* AgAuCuTaTe4 (P222): r²SCAN+SOC hole mass (harmonic mean over directions) 0.398 m_e
* HfPd2 (I4/mmm): DFT (PBEsol) density of states within about 0.2 eV of the Fermi level 0.620 states/eV per atom, mean Fermi velocity 4.123 10⁵ m/s
* HfZrSnS6 (R3), using the HfTiSnS6 cell parameters: HSE06+D3(BJ) calculated band gap 1.18 eV
* ε-tantalum nitride (P-62m), at p = 6 GPa: PET-MAD-S 1.6 (machine-learned potential) volume 11.2 Å³/atom [experiment: TaN (P-62m) at ambient pressure: volume 11.34 Å³/atom (diffraction)]
* chalcopyrite copper aluminum disulfide: WC calculated smallest direct gap 1.706 eV [experiment: band gap 3.5 eV (chalcopyrite, 298 K)]
* Ca3AlO (Pm-3m): DFT (PBEsol) formation energy -1.32 eV/atom
* L12 MnPt3 (Pm-3m), (110) biaxial strain, ε = +0.8%: PET-OMat-S (machine-learned potential) lowest optical phonon at the zone centre (negative if imaginary) 108.7 cm⁻¹
* Ag3CuAu2Sn2 (Amm2): r2SCAN meta-GGA density 11.61 g/cm³, mean distance to the nearest neighbour 2.846 Å, lattice constant a 4.692 Å, lattice constant b 5.966 Å, lattice constant c 10.41 Å, mean distance from the Au site to its 12 nearest neighbours 2.958 Å
* V2Al (Cmcm), at p = 9 GPa: r2SCAN meta-GGA longest distance from V to its first shell of neighbours 3.101 Å, change in volume -4.793 %
* wolframite-type GaTaO4 (P2/c), +2.4% biaxial strain in the (001) plane, other dimensions held: evGW@r²SCAN calculated band gap 5.85 eV [experiment: unstrained GaTaO4 (P2/c): band gap 4.61 eV (powder, diffuse reflectance)]
* HfTiSi2 (Amm2): PET-MAD-S 1.6 (machine-learned potential) formation energy -0.80 eV/atom
* SrLa2S2F4 (I4/mmm), +1% biaxial (001) strain at constant perpendicular cell length: DFT (PBEsol) (remark: without LO-TO splitting) highest zone-center phonon 368 cm-1
* TiAlSb (P4/nmm): DFT (PBEsol) volume 19.0 Å³/atom
* LiSrP (P-6m2): DFT-LDA volume 21.1 Å³/atom
* TaNbW2BC (P1): DFT (PBEsol) formation energy -0.35 eV/atom
* HfZrInN (P-3m1): DFT (PBEsol) resistivity at 300 K 29.7 μΩ cm
* MgAg2Zn3 (P6/mmm), using the MgPd2Zn3 cell parameters: r2SCAN meta-GGA resistivity times mean free path, ρλ (along c) 9.464 10⁻¹⁶ Ω m²
* Pt3Co (Pm-3m): r2SCAN meta-GGA density of states within about 0.4 eV of the Fermi level 0.791 states/eV per atom, spin polarisation near the Fermi level -18.13 %, highest zone-centre vibration of the computed cell 221.8 cm⁻¹, largest spin moment on one atom 2.283 μB [experiment: ordered moment 1.64 μB (L1_2 ordered, for Co, bulk, chemically ordered, polarized neutron scattering)]
* Zr6Ti4AgAu (I4/mmm): r2SCAN meta-GGA density 7.164 g/cm³, mean distance to the nearest neighbour 3.009 Å, lattice constant a 4.403 Å, lattice constant c 24.96 Å, mean distance from the Au site to its 12 nearest neighbours 3.056 Å
* L12 ScRh3: DFT (PBEsol) resistivity at 300 K 14.1 μΩ cm
* Ca2SiTe4 (I-42m): GAM volume 44.6 Å³/atom
* TeSe2 (C2), -0.8% [010] uniaxial strain: HSE06+D3 calculated band gap 1.58 eV
* Cs3H2F (P-3m1): DFT (PBEsol) lowest optical phonon at the zone centre (negative if imaginary) 35.16 cm⁻¹, mean electronic relative permittivity 2.952, long-wavelength refractive index (mean over directions) 1.718, birefringence (extraordinary less ordinary index) -0.003
* LaZnAs (P3m1): vdW-DF-C09 volume 22.5 Å³/atom
* InGa4P5 (R3m), -2% [0001] uniaxial strain: GFN1-xTB (tight binding) volume 22.8 Å³/atom
* ZnIn2GeN4 (I-42m): DFT (PBEsol) formation energy -0.11 eV/atom
* CuPt4Al5 (P4/m): DFT (PBEsol) (remark: without LO-TO splitting) highest zone-center phonon 353 cm-1
* Lu4CS3 (I4/mmm): optB86b-vdW density of states within about 0.2 eV of the Fermi level 0.280 states/eV per atom
* InAu2Sb (Pm): HSE06 hybrid DFT (remark: doubtful: it relaxed to a cell whose proportions differ from the given one's by over 8%) formation energy -0.10 eV/atom
* Sc3Pb (Pm-3m): HISS lowest optical phonon at the zone centre (negative if imaginary) 120.8 cm⁻¹
* Lu2PdAg (P4/mmm): r2SCAN meta-GGA formation energy -0.64 eV/atom
* SrYIn4 (I-4m2): DFT-LDA calculated band gap 0.00 eV